| compound | symmetry | case | method | remark | result | experiment |
|---|---|---|---|---|---|---|
| MnRu5Ga4 | P4/mmm | - | PBEsol+SOC | - | electronic density of states near the Fermi level (within about 0.2 eV) 0.740 states/eV per atom; highest spin magnetic moment among all atomic sites 2.588 μ_B; magnitude of the largest atomic orbital magnetic moment 0.025 μ_B | - |
| C10H8As3O6Ta | C2 | - | r²SCAN+D3(BJ) | - | atomic volume 13.4 A^3/atom | - |
| Ga4P2AsSb | P3m1 | +3% biaxial strain in the (0001) plane | LAK | - | theoretical bandgap 0.00 eV | - |
| Cd2HgSnTe4 | P1 | - | HSE06 hybrid DFT | - | formation enthalpy -0.36 eV/atom | - |
| BaBi2Nb2O9 | I4/mmm | - | r²SCAN+D3(BJ) | - | atomic volume 13.5 A^3/atom | - |
| CIN | R3m | at 1 GPa | HSE06+D3 | - | theoretical direct gap Eg,dir 5.736 eV; reciprocal of the direction-averaged inverse hole effective mass 2.020 m_e | - |
| Sn2STe | Amm2 | - | HSE06 hybrid DFT | doubtful: it includes the strain energy of another functional's geometry | formation enthalpy -0.25 eV/atom | - |
| rock-salt RbCl | Fm-3m | - | SevenNet-0 (machine-learned potential) | - | longitudinal acoustic velocity (polycrystalline average) 2.880 km/s; shear sound speed (polycrystalline) 1.646 km/s; elastic Debye temperature θD 162.2 K | longitudinal speed of sound = 3.094 km/s (rock salt, 300 K, Hill average from single-crystal stiffnesses, ultrasonic pulse), transverse speed of sound = 1.62 km/s (B1, polycrystal), Debye temperature = 165 K (calorimetric, low-temperature limit) |
| hexagonal CdSe | - | +4.5% shear strain between [11-20] and [0001] | LDA (VWN) | - | theoretical direct gap Eg,dir 0.273 eV | unstrained CdSe (α, P63mc): band gap = 1.74 eV (298 K) |
| Ti2Ta5 | R-3m | +1% uniaxial strain along [11-20] | GGA-PBEsol | - | atomic volume 17.3 A^3/atom | - |
| anti-K2NiF4-type K4OBr2 | - | +3% uniaxial strain along [110] | vdW-DF-cx | - | elastic strain energy 2.069 meV per atom; uniaxial stress (+ tensile, − compressive) 0.697 GPa | - |
| Ba6MgCu | I4/mmm | - | GGA-PBEsol | - | electronic density of states near the Fermi level (within about 0.2 eV) 1.304 states/eV per atom; modulus of rigidity (Hill average) 8.52 GPa; isotropic Young's modulus in the Voigt–Reuss–Hill (VRH) scheme 20.84 GPa; second-order elastic constant C11 22.35 GPa; second-order elastic constant C12 9.88 GPa; second-order elastic constant C13 6.93 GPa | - |
| SbSeCl | Cm | - | rVV10 | - | formation enthalpy -0.61 eV/atom | - |
| C2H7N3O2 | P-1 | -1.2% biaxial strain in the (010) plane | B3LYP | - | theoretical bandgap 5.43 eV | - |
| AlAu3O6 | P-1 | - | r2SCAN meta-GGA | doubtful | electron band mass 1.13 m_e | - |
| S | I4/mmm | at 3 GPa | HSE06+D3(BJ) | - | atomic volume 19.3 A^3/atom | S (Fddd) at ambient pressure: volume = 26.15 Å³/atom (293 K, diffraction) |